Ag2In2Sn (#127)
functional: r2SCAN
cell volume per atom: 22.5 A^3/atom

CdInSc2 (#12)
functional: r2SCAN+D3(BJ)-ATM
cell volume per atom: 21.8 A^3/atom

AsBaY (#139)
functional: r2SCAN
cell volume per atom: 31.3 A^3/atom

Rb3TaS2Se2 (Fmm2)
functional: LAK
cell volume per atom: 35.0 A^3/atom

Co2FeNi4 (#8)
functional: MEAM (force field)
cell volume per atom: 11.1 A^3/atom

Al3N2P (#36)
functional: B3PW91
cell volume per atom: 13.0 A^3/atom

CoCuSnBi (P3m1)
functional: SevenNet-l3i5 (machine-learned potential)
cell volume per atom: 19.2 A^3/atom

C2N2Ti3V (#12)
functional: PET-OMat-S (machine-learned potential)
cell volume per atom: 9.6 A^3/atom

GeY2Zn (#12)
functional: vdW-DF3-opt1
cell volume per atom: 21.5 A^3/atom

BiO2Tb2 (#139)
functional: r2SCAN
cell volume per atom: 20.4 A^3/atom

2H-WS2 (P63/mmc)
functional: r2SCAN+D3(BJ)
cell volume per atom: 18.0 A^3/atom
measured: volume 17.68 Å³/atom (diffraction)

Rh2NiZn3 (P-3m1)
functional: PBEsol
cell volume per atom: 12.6 A^3/atom